Calculated properties

We ran DD-RSH-CAM on Br1 Cs1 O6 Pd1 [P312] and found that its calculated smallest direct gap is 4.847 eV.
We ran r2SCAN on RbIrS2 [R3m] and found that its calculated smallest direct gap is 1.649 eV.
We ran HSE06 on Ac1 Rb2 S4 Y1 [P2/m] and found that its calculated band gap is 3.4 eV.
When Bi1 Co1 Ti1 [F-43m] is calculated with PBEsol, the calculated band gap is 0.9 eV.
When ScRh2Ni [P4/mmm] is calculated with r2SCAN, the volume is 14 Å³ per atom.
When In2 La1 O6 Sc1 [R-3] (same cell size and shape as LaAlIn<sub>2</sub>O<sub>6</sub>) is calculated with PBEsol, the lowest optical phonon at the zone centre (negative if imaginary) is 108.9 cm⁻¹, the mean electronic relative permittivity is 4.235, the long-wavelength refractive index (mean over directions) is 2.058 and the birefringence (extraordinary less ordinary index) is -0.062.
We ran HSE06 on Br1 Cs5 F4 [C2/m] and found that its lowest optical phonon at the zone centre (negative if imaginary) is 31.98 cm⁻¹.
When Al1 As1 In2 P2 [Cm] is calculated with LAK, the calculated smallest direct gap is 1.788 eV.
When Hg1 In4 Sb4 Se1 [R3m] (same cell size and shape as HgIn<sub>4</sub>As<sub>4</sub>Se) is calculated with PET-OMat-S (machine-learned potential), the lowest optical phonon at the zone centre (negative if imaginary) is -25.34 cm⁻¹.
We ran r2SCAN on NiInCu2 [I-4m2] (on the lattice of NiAgCu2) and found that its magnetic moment is 0.0 μB per atom.
We ran r2SCAN on Au2 Ge1 Sb1 [R-3m] and found that its formation energy is 0.1 eV per atom.
We ran HSE06 on Fe3 Ir1 Sc2 [R-3m] (remark: doubtful; without LO-TO splitting) and found that its highest zone-center phonon is 326 cm⁻¹.
We ran r2SCAN on Ga2 In1 P3 [C222] and found that its volume is 22 Å³ per atom.
We ran PET-OMat-S (machine-learned potential) on La1 Li1 Te2 [P-3m1] and found that its elastic constant C44 is 12.64 GPa, its Poisson's ratio (Hill average) is 0.256, its longitudinal speed of sound in a polycrystal is 3.068 km/s, its transverse speed of sound in a polycrystal is 1.758 km/s and its elastic Debye temperature is 183.2 K.
Experimentally, unstrained NiMn (Pm-3m) has a volume of 13.23 Å³/atom (diffraction). When CsCl-type NiMn (uniaxial [111] strain of +4.5%) is calculated with r2SCAN-L, the volume is 13 Å³ per atom.
We ran BEEF-vdW on GaSb3N3As [P3m1] and found that its lowest optical phonon at the zone centre (negative if imaginary) is 10.82 cm⁻¹.